Simulation summary

GGA-PBE predicts that Sr2MnFeO6 in Fm-3m (under 5 GPa pressure) (remark: doubtful) has a density of states N(E) averaged over approximately EF ± 0.2 eV of 0.253 states/eV per atom and a spin polarization P close to the Fermi level of 48.87 %. PET-OMAD-S (machine-learned potential) predicts that ordered Cd0.25Hg0.25Mg0.5Se in Pmm2 (shear strain of +4.5% between the [010] and [100] directions) has an E_strain of 1.386 meV/atom and a τ of 0.358 GPa. GLLB-SC predicts that TeSe11 in C2 has a calculated Eg^dir of 0.762 eV. Experimentally, Cd2Ta2O7 (Fd-3m) has a volume of 12.71 Å³/atom (diffraction). GGA-PBEsol gives Cd2Ta2O7 in Fd-3m an atomic volume of 12.8 Å^3/atom. optB88-vdW predicts that CuIrNiAl in R3m has a density of states N(E) averaged over approximately EF ± 0.2 eV of 0.754 states/eV per atom. PBE+D3(BJ) gives Ga2NAs in R3m (+1.5% uniaxial strain along [1-100]) a density of states N(E) averaged over approximately EF ± 0.2 eV of 0.134 states/eV per atom. Experimentally, ZnS (phase not stated) has a band gap of 3.54 eV (298 K). GLLB-SC predicts that 10H-ZnS (P63mc starting geometry (form 1)) has a calculated band-gap energy of 3.50 eV. GGA-PBEsol predicts that HfWN2 in P4/mmm has an atomic volume of 10.7 Å^3/atom. GGA-PBE gives Mg2Fe2SnSb in Pnma a lattice parameter along the a axis of 6.722 Å, a cell length b of 4.456 Å and a c-axis lattice parameter of 15.23 Å. SevenNet-l3i5 (machine-learned potential) predicts that Ti3Mo3C4Si2 in P-3m1 has an atomic volume of 12.1 Å^3/atom. GGA-PBEsol predicts that Na4BN2Cl in P4/mmm has an electron effective mass m* of 0.65 mₑ. GW (G₀W₀@PBE) gives MgBrI in P3m1 (ε_[11-20] = -1.6%, uniaxial) a calculated Eg^dir of 4.782 eV.